Simulation summary

According to PET-OMat-S (machine-learned potential), W2Pt3 (I4/mmm) has a volume per atom of 15.6 Å^3/atom.
At the PBEsol+DMFT level, La3CoSb (Pm-3m) shows a maximum long-time d-shell magnetic moment in the paramagnetic phase of 0.038 μB, a largest instantaneous d-shell magnetic moment of 1.375 μB and an effective mass enhancement of 1.032.
According to DFT (PBEsol), rhombohedral In3Ga4P4As3 (No. 160) has a ΔHf of -0.26 eV per atom.
At the PBEsol+SOC level, tetragonal manganese iron zinc nitride MnFe2ZnN (No. 123) (ε_biax = -1% in the (110) plane) shows a total magnetic moment per atom of 1.06 Bohr magnetons per atom.
At the DFT (PBEsol) level, hexagonal vanadium aluminum tin carbide V4AlSnC2 (No. 187) shows an incompressibility of 178 GPa.
At the r2SCAN meta-GGA level, orthorhombic yttrium copper germanide Y2CuGe (No. 38) shows a volume per atom of 22.6 Å^3/atom.
According to mBEEF, hexagonal copper silicide Cu5Si (No. 189) has a density of states N(E) averaged over approximately EF ± 0.2 eV of 0.299 states/eV per atom.
At the DFT (PBEsol) level, cubic SrCaZnGa intermetallic (No. 216) shows an incompressibility of 36 GPa.
At the HSE06 hybrid DFT level, trigonal CsGeSbI6 (No. 149) (P = 1 GPa) shows a volume per atom of 46.0 Å^3/atom.
At the PET-OMat-S (machine-learned potential) level, monoclinic Zn3PCl3 (No. 6) shows a ΔHf of -0.94 eV per atom.
At the MACE-MPA-0 (machine-learned potential) level, InGaBAlP4 (Pm) (-2.4% uniaxial strain along [001]) shows a strain energy of 4.126 meV atom⁻¹ and a σ_uniaxial (tensile > 0) of -2.745 GPa.
At the AM05 level, cubic TaTiFe4 intermetallic (No. 216) shows a density of states N(E) averaged over approximately EF ± 0.2 eV of 1.472 states/eV per atom, a spin polarisation near the Fermi level of -16.20 % and a largest single-site spin moment (m_max) of 1.374 μB.
According to HSE06 hybrid DFT, orthorhombic lead germanide PbGe2 (No. 44) has a volume per atom of 28.5 Å^3/atom.
According to vdW-DF-C09, In2GaN3 (Pm) (remark: doubtful: it includes the strain energy of another functional's geometry) has a ΔHf of -0.34 eV per atom.
According to r2SCAN meta-GGA, orthorhombic BaScZn4 intermetallic (No. 47) has a ΔHf of -0.20 eV per atom.
According to MACE-MPA-0 (machine-learned potential), tetragonal AgCuNiSnTe4 (No. 82) has an elastic modulus C44 of 19.37 GPa, a Poisson's ratio (Voigt–Reuss–Hill average) of 0.366, a polycrystalline longitudinal elastic wave velocity vl of 3.238 km/s, a transverse acoustic velocity vT in polycrystalline form of 1.490 km/s and a θD from elastic constants of 162.2 K.
According to r2SCAN meta-GGA, MgSiO3 post-perovskite (Cmcm) (+1% uniaxial strain along [010]) has a lowest zone-center optical phonon frequency (negative if imaginary) of 198.1 cm-1, a mean high-frequency relative permittivity of 3.186 and a static refractive index n(0) averaged over directions of 1.785. Measurements on unstrained MgSiO3 (Pbca) find an electronic permittivity of 2.69 (along b, 60 K, polarised infrared reflectance). Measurements on unstrained MgSiO3 (clinoenstatite, P21/c) find a refractive index of 1.654 (at 589 nm).
At the rev-vdW-DF2 level, hexagonal MgAgSn intermetallic (No. 194) (remark: doubtful) shows a density of states N(E) averaged over approximately EF ± 0.2 eV of 0.429 states/eV per atom.
At the DFT (PBEsol) level, orthorhombic Pb5S2Se3 (No. 71) shows a ΔHf of -0.54 eV per atom.
According to rVV10, trigonal WZr3Se4Te4 (No. 156) has a ΔHf of -0.66 eV per atom.
According to HSE06 hybrid DFT, tetragonal Nb2FePtSn2 intermetallic (No. 122) (ε_biax = +1.5% in the (100) plane) has a volume per atom of 18.9 Å^3/atom.
According to vdW-DF2, monoclinic Ga2AlInAs3Sb (No. 8) (ε_biax = +2% in the (100) plane) has a volume per atom of 29.8 Å^3/atom.
At the MACE-MPA-0 (machine-learned potential) level, rhombohedral K4SeTe (No. 166) shows an incompressibility of 12 GPa.
At the DFT (PBEsol) level, monoclinic cesium thallium indium telluride Cs2TlInTe2 (No. 6) shows a mean high-frequency relative permittivity of 7.438 and a static refractive index n(0) averaged over directions of 2.727.
According to DFT (PBEsol), tetragonal Ti2Sn intermetallic (No. 139) has a ΔHf of -0.39 eV per atom.
According to HISS, WV2TaC4 (R3m) has a calculated Eg of 0.00 eV.
At the r2SCAN meta-GGA level, monoclinic Bi2AsS2 (No. 12) shows a volume per atom of 26.6 Å^3/atom.
According to r2SCAN meta-GGA, Mg2CdHgS2Se2 (Pmm2) (+1.5% biaxial strain in the (010) plane) has an εs of 10.3.
According to MEAM (force field), PtCu3 (Pm-3m) (+2% uniaxial strain along [110]) (remark: without LO-TO splitting) has a top zone-centre optical mode of 201 cm-1.
According to HSE06 hybrid DFT, tetragonal Sr3Sc2Cu2O5S2 (No. 139) has a calculated Eg of 3.05 eV. Experiment gives Sr3Sc2Cu2O5S2 (I4/mmm) an optical gap of 3.1 eV (at an unstated temperature).
At the PET-OMat-S (machine-learned potential) level, cubic Rb2SBr6 (No. 225) shows a polycrystalline longitudinal elastic wave velocity vl of 2.252 km/s, a transverse acoustic velocity vT in polycrystalline form of 1.252 km/s and a θD from elastic constants of 127.8 K.
According to mBEEF, SnSi2 (Imma) (at 0.5 GPa) has a volume per atom of 23.9 Å^3/atom.